First-principles data

- Pd1 Pt3 Si8 (Pm3̄m): SevenNet-l3i5 (machine-learned potential) E_f -0.41 eV/atom
- Hf5 Ir4 Mo1 (P4/mmm): vdW-DF-cx density of electronic states g(E) within roughly 0.2 eV on either side of the Fermi level 0.613 states/eV per atom
- Cl3 Cs1 I1 In2 Tl1 (Pm): GGA-PBEsol B_0 10 GPa
- Cd1 Pb1 S2 (P3m1): HSE06@PBE calculated smallest direct gap 2.508 eV
- Sc2Ru6C (Fm-3m): GGA-PBEsol (remark: without LO-TO splitting) highest-frequency Γ mode without LO–TO splitting 512 cm⁻¹
- Br2 Cl4 Cs1 Nb1 Rb1 (I4̄m2), [001] axis strained uniaxially by +1.5%: SevenNet-l3i5 (machine-learned potential) total energy per atom referenced to zero strain 0.163 meV per atom, stress along the uniaxial loading direction (positive for tension) 0.099 GPa
- C2 Nb3 P2 Sc1 (P3m1), +1% axial strain along [11̄00] at fixed cross-section: HSE density of electronic states g(E) within roughly 0.2 eV on either side of the Fermi level 0.190 states/eV per atom, total energy per atom referenced to zero strain 1.443 meV per atom, stress along the uniaxial loading direction (positive for tension) 3.442 GPa
- As2 Bi1 In4 (P1): GGA-PBEsol V/N 27.9 Å³/atom
- triclinic tetrathiafulvalene (C₆H₄S₄), under 4 GPa pressure: DD-r2SCANH calculated smallest direct gap 2.790 eV
- Be1 Cu4 S5 (R3m), +1% biaxial strain in (112̄0), no Poisson relaxation: r²SCAN mean nearest-neighbour distance 2.210 angstrom, minimum first-shell distance around S 2.136 angstrom, longest S–X distance (X = first-shell neighbor) 2.309 angstrom
- Hg3 S1 Te2 (P3m1): Stillinger-Weber (force field) lowest optical phonon frequency at Γ (imaginary shown as negative) 19.71 cm⁻¹
- MnFeRhGe (F-43m), -0.8% biaxial strain in the (111) plane: r²SCAN V/N 12.5 Å³/atom
- ZrGa2F8 (C2/m), on the lattice of TiGa2F8: mBEEF calculated band-gap energy 4.40 eV
- C1 In1 Nb1 Zr1 (P3̄m1): r²SCAN B_0 146 GPa
- C₁₄H₁₆Cl₂N₂O₆ (P1̄), -1.2% (100) biaxial strain: DD-r2SCANH calculated smallest direct gap 4.128 eV
- Mn1 Ni6 Pd1 (P6̄m2): PET-OMat-S (machine-learned potential) lowest optical phonon frequency at Γ (imaginary shown as negative) 109.1 cm⁻¹
- Fe2 Sn4 Zn1 (R3̄m): AM05 (remark: not the ground state) magnetization M 0.45 μB per atom
- Cr₂GaN MAX phase: GGA-PBEsol V/N 10.8 Å³/atom
- YAP (yttrium orthoaluminate), +1% (001) biaxial strain: GGA-PBEsol (remark: doubtful) effective mass of electrons 1.63 m_e
- Ca1 Ga3 Li1 (I4̄m2), [100] axis strained uniaxially by -1.5%: OFR2 density of electronic states g(E) within roughly 0.2 eV on either side of the Fermi level 0.357 states/eV per atom
- C2 Cr1 N2 W3 (P6̄m2): vdW-DF3-opt2 V/N 9.8 Å³/atom
- Ag2 Li1 S3 Se1 V1 (Cm): GGA-PBEsol V/N 25.8 Å³/atom
- OsRhPtNi (Pmmm): AM05 density of electronic states g(E) within roughly 0.2 eV on either side of the Fermi level 1.430 states/eV per atom, average Fermi velocity 3.166 10⁵ m/s
- A15 V₃Pt, -2% (001) biaxial strain: PET-OMat-S (machine-learned potential) V/N 13.5 Å³/atom; vs lab value: unstrained V3Pt (Pm-3n): volume = 13.89 Å³/atom (diffraction)
- Mg4 Se5 Y1 (I4/mmm): BLYP density of electronic states g(E) within roughly 0.2 eV on either side of the Fermi level 0.210 states/eV per atom
- Ag8 V1 (I4/mmm), same cell size and shape as VPt₈: DFT-LDA magnetization M 0.34 μB per atom
- Cu1 S1 Sc1 Se1 (C2/m): r²SCAN E_f -1.40 eV/atom
- Co1 Fe1 Se3 (Cmc2₁): MS-B86bl (remark: doubtful: it includes the strain energy of another functional's geometry) E_f -0.24 eV/atom
- Cl3 Si1 (R3̄), under 1.5 GPa pressure: HSE06+D3 relative change in volume ΔV/V_0 -15.42 %
- C₇H₇NO₂S₄ (P2₁/c): DD-RSH-CAM calculated band-gap energy 3.39 eV
- Fe1 Mn1 W1 Zn1 (F4̄3m): AM05 magnetization M 0.21 μB per atom
- C₄H₄I₂HgN₂ (C2/c), same cell size and shape as C₄H₄Br₂HgN₂: HSE06+D3(BJ) calculated smallest direct gap 2.272 eV, directionally averaged hole effective mass (harmonic mean) 0.424 m_e